HSE06@PBE gives the (001) face of β-GaAlO3 (16.5 Å film) a theoretical band gap of 3.5 eV. Measurements on GaAlO3 (alloy, R-3c) find a band gap of 6.45 eV (film, XPS energy-loss onset).
r2SCAN meta-GGA gives the (111) face of cubic actinium dihydride (AcH2) (Fm-3m) (16.9 Å film) a distance between the film's outermost nuclei of 15.36 Å and a shortest distance between two atoms of 2.441 Å.
DFT (PBEsol) gives the (100) surface of TaNb3V2C6 (C2/m) (9.2 Å film) a mean distance to the nearest neighbour of 2.095 Å, a distance between the film's outermost nuclei of 7.761 Å and a shortest distance between two atoms of 1.969 Å.
DFT (PBEsol) gives the (100) face of orthorhombic TaW (Cmmm) (9.6 Å film) a mean distance to the nearest neighbour of 2.693 Å, a distance between the film's outermost nuclei of 7.896 Å and a shortest distance between two atoms of 2.630 Å.